Q: What does PET-MAD-S 1.6+D3(BJ) (machine-learned potential) give for Te2As2S in R-3m (at 1 GPa)?
A: The average volume per atom is 25 Å3/atom.

Q: What does r2SCAN meta-GGA give for HfNb2 in P-62m?
A: The calculated density is 10.26 g/cc, the mean nearest-neighbour distance is 2.935 Å, the lattice constant a is 5.143 Å, the c lattice constant is 5.149 Å and the average distance from the Nb site to its 12 nearest neighbors is 3.029 Å.

Task: estimate the rVV10 result for SnSb2Te4 in R-3m.
Answer: lowest zone-centre optic mode frequency (negative when imaginary) 33.36 cm⁻¹

Task: estimate the r2SCAN meta-GGA result for Ba2HFI2 in P-4m2 (ε_[110] = +0.8%, uniaxial).
Answer: static k value 9

Q: What does GGA-PBEsol give for D019 Fe3Ga (ε_[0001] = -0.8%, uniaxial)?
A: The DOS within ~0.2 eV of EF is 0.780 states/eV per atom, the DOS spin polarization near EF is 17.85 %, the largest atomic spin magnetic moment is 2.140 μB, the strain-induced change in total energy is 0.620 meV per atom and the σ (uniaxial, tension positive) is -2.081 GPa.
When unstrained Fe3Ga (Fm-3m) is measured, the ordered moment is 1.7 μB (for Fe).

Q: What does rVV10 give for ZrHf2Se4Te2 in P3m1?
A: The theoretical energy band gap is 0.0 eV.

Q: What does DFT-LDA give for Mo3Sn in Pm-3n (on the lattice of Mo3Al)?
A: The DOS within ~0.2 eV of EF is 0.540 states/eV per atom.

Task: estimate the GGA-PBEsol result for KCsLiVTe4 in I-4.
Answer: lowest zone-centre optic mode frequency (negative when imaginary) 20.44 cm⁻¹

Q: What does GGA-PBEsol give for Cd3ZnSTe3 in Amm2?
A: The average volume per atom is 30 Å3/atom.

Q: What does PET-MAD-S 1.6 (machine-learned potential) give for CsH2N in Cm ((100) in-plane biaxial strain of -1%) (remark: doubtful: it relaxed to a cell whose proportions differ from the given one's by over 8%)?
A: The ⟨σ∥⟩ (tension positive) is -0.210 GPa.

Task: estimate the r2SCAN meta-GGA result for Nb5Mo3 in P4/mmm (+2% biaxial strain in the (100) plane, other dimensions held).
Answer: mean nearest-neighbour distance 2.805 Å, minimum first-shell coordination distance d_min of Mo 2.793 Å and largest Mo–ligand distance in the first coordination shell 2.839 Å

Q: What does MS2 give for PdInSb in P3m1 (remark: doubtful: it includes the strain energy of another functional's geometry)?
A: The ΔHf is -0.3 eV/atom.